Calculated properties

Q: What does PBE give for Mn2P in P-62m, no. 189 (moments aligned ferromagnetically)?
A: The V/N is 12 Å³ per atom.
Experimentally, Mn2P (P-62m) has a volume of 12.26 Å³/atom (diffraction).

Task: estimate the PBEsol result for Mn2Fe3 in Fmmm (+1.2% uniaxial strain along [010]).
Answer: density of states within about 0.2 eV of the Fermi energy 1.316 states/eV per atom, spin polarisation of the electronic states near the Fermi level 48.40 %, largest single-site spin moment (m_max) 2.228 μ_B, strain energy 1.326 meV atom⁻¹ and stress along the uniaxial loading direction (positive for tension) 3.296 GPa

Q: What does PBE give for LuCoGa5 in P4/mmm, no. 123 (ε_[001] = -3%, uniaxial)?
A: The computed band-gap energy is 0.0 eV.
Measurements on unstrained LuCoGa5 (P4/mmm) find a band gap of 0 eV (a metal, no gap).

Q: What does HSE06 give for an ultrathin sheet of Ge2Bi2S5?
A: The electron affinity (EA) is 5.0 eV.

Task: estimate the PBEsol result for InAlSe3 in R-3c (at 6 GPa).
Answer: computed band-gap energy 0.0 eV

Q: What does PBEsol give for cubic La2O3?
A: The V/N is 18 Å³ per atom.
As measured, it has a volume of 18.62 Å³/atom (diffraction).

Task: estimate the MACE-MPA-0 (machine-learned potential) result for GeScInTe4 in I-4m2.
Answer: formation energy from the elements -0.5 eV atom⁻¹

Task: estimate the PBE result for Al2S3 in R-3c, no. 167.
Answer: modulus of rigidity (Hill average) 53.59 GPa, Hill-averaged Young's modulus 135.6 GPa, C11 174.2 GPa, C12 65.74 GPa and C13 51.64 GPa